DFT results

crystal & space group & system & method & remark & result & expt. \\
\hline
ordered CuS$_{0.5}$Te$_{0.25}$Se$_{0.25}$ & P-6m2 & - & MACE-MPA-0 (machine-learned potential) & - & lowest optical phonon at the zone centre (negative if imaginary) -30.20 cm⁻¹ & - \\
GaHO$_{2}$ & - & two-dimensional (2D) nanosheet & GGA-PBE & - & lowest optical phonon at the zone centre (negative if imaginary) 64.70 cm⁻¹ & - \\
ordered In$_{0.5}$Ga$_{0.5}$Se & P-3m1 & (0001) biaxial strain, ε = -2.4% & PET-OMAD-S+D3(BJ) (machine-learned potential) & - & lowest optical phonon at the zone centre (negative if imaginary) 21.52 cm⁻¹ & - \\
AlCu & P-6m2 & under uniaxial strain of -2.25% in the [0001] direction, other dimensions fixed & PET-OMAD-S (machine-learned potential) & - & lowest optical phonon at the zone centre (negative if imaginary) 180.9 cm⁻¹ & - \\
BiLuOS$_{2}$ & P4/nmm & - & PBE+D3(BJ) & - & lowest optical phonon at the zone centre (negative if imaginary) 25.51 cm⁻¹ & - \\
ordered CdSe$_{0.5}$Te$_{0.5}$ & R3m & (0001) biaxial strain, ε = +1.5% & GGA-PBEsol & - & lowest optical phonon at the zone centre (negative if imaginary) 30.94 cm⁻¹ & - \\
ordered WGe$_{0.5}$Si$_{1.5}$ & Cm & - & PET-MAD-S 1.6 (machine-learned potential) & - & lowest optical phonon at the zone centre (negative if imaginary) 133.1 cm⁻¹ & - \\
Br$_{3}$OPa & C2/m & strained +3.6% in shear between [100] and [010] & r²SCAN+D3(BJ) & - & lowest optical phonon at the zone centre (negative if imaginary) 25.77 cm⁻¹ & - \\
SSeSn & P-3m1 & - & PBE+D3(BJ) & - & lowest optical phonon at the zone centre (negative if imaginary) 28.14 cm⁻¹ & - \\
AgIn & P-6m2 & - & MACE-MPA-0 (machine-learned potential) & - & lowest optical phonon at the zone centre (negative if imaginary) 65.85 cm⁻¹ & - \\
alpha-cristobalite O$_{2}$Si & - & - & GGA-PBE & - & lowest optical phonon at the zone centre (negative if imaginary) 38.74 cm⁻¹ & - \\
F$_{3}$Y & Pm-3m & - & GGA-PBE & - & lowest optical phonon at the zone centre (negative if imaginary) 96.47 cm⁻¹; mean electronic relative permittivity 1.958; long-wavelength refractive index (mean over directions) 1.399; birefringence (extraordinary less ordinary index) 0.000 & F3Y (Pnma): electronic permittivity = 2.397 (along b, 295 K, polarized infrared reflectance), refractive index = 1.46 (at 2500 nm) \\
Al$_{3}$AsS$_{3}$ & R3m & - & MACE-MPA-0 (machine-learned potential) & - & lowest optical phonon at the zone centre (negative if imaginary) 75.87 cm⁻¹ & - \\
InTe & P-6m2 & - & LDA & - & lowest optical phonon at the zone centre (negative if imaginary) 23.12 cm⁻¹ & - \\
O$_{9}$Pb$_{3}$SnTi$_{2}$ & Cm & - & r²SCAN & - & lowest optical phonon at the zone centre (negative if imaginary) -33.59 cm⁻¹ & - \\
NbO$_{6}$Pb$_{2}$Sn & P4/mmm & - & MACE-MPA-0 (machine-learned potential) & - & lowest optical phonon at the zone centre (negative if imaginary) -83.10 cm⁻¹ & - \\
rhombohedral GeSe & R3m & (0001) biaxial strain, ε = -1% & GGA-PBEsol & - & lowest optical phonon at the zone centre (negative if imaginary) 82.94 cm⁻¹ & - \\
ordered GeSe$_{0.5}$Te$_{0.5}$ & R-3m & - & PET-OMAD-S (machine-learned potential) & - & lowest optical phonon at the zone centre (negative if imaginary) -74.74 cm⁻¹ & - \\
ordered In$_{0.5}$Ga$_{0.5}$S$_{0.75}$Se$_{0.25}$ & P3m1 & - & PET-MAD-S 1.6+D3(BJ) (machine-learned potential) & - & lowest optical phonon at the zone centre (negative if imaginary) 21.80 cm⁻¹ & - \\
ordered W$_{0.5}$Mo$_{0.5}$Te$_{2}$ & - & two-dimensional (2D) nanosheet, ε$_{biax}$ = +1.6% in plane & GGA-PBE & - & lowest optical phonon at the zone centre (negative if imaginary) 69.31 cm⁻¹ & - \\
BaSrZr2O6 & Amm2 & - & rigid-ion Morse (force field) & doubtful & lowest optical phonon at the zone centre (negative if imaginary) 75.82 cm⁻¹ & - \\
BiSbSe2Te & - & sheet, -2% biaxial strain in its plane & GGA-PBEsol & - & lowest optical phonon at the zone centre (negative if imaginary) 47.82 cm⁻¹ & - \\
PdSi & P4/nmm & - & GGA-PBE & - & lowest optical phonon at the zone centre (negative if imaginary) 126.1 cm⁻¹ & - \\
GeS & - & two-dimensional (2D) nanosheet, ε$_{biax}$ = -1.5% in plane & MACE-MPA-0 (machine-learned potential) & - & lowest optical phonon at the zone centre (negative if imaginary) 83.10 cm⁻¹ & - \\